Ca2BiO2(AsO4) (Cmc21): calculated and measured properties

### Volume
| source | value | notes |
|---|---|---|
| experiment | 14.75 Å³/atom | diffraction |
| r²SCAN | 14.69 Å³/atom | calculated |
| r²SCAN+rVV10 | 14.43 Å³/atom | calculated |
| HSE | 14.9 Å³/atom | calculated |
| MACE-MPA-0+D3(BJ) (machine-learned potential) | 14.76 Å³/atom | calculated |
| r²SCANh | 14.63 Å³/atom | calculated |
| GGA-PBEsol | 14.55 Å³/atom | calculated |
| OFR2 | 14.49 Å³/atom | calculated |
| r²SCAN0 | 14.54 Å³/atom | calculated |
| GGA-PBE | 15.27 Å³/atom | calculated |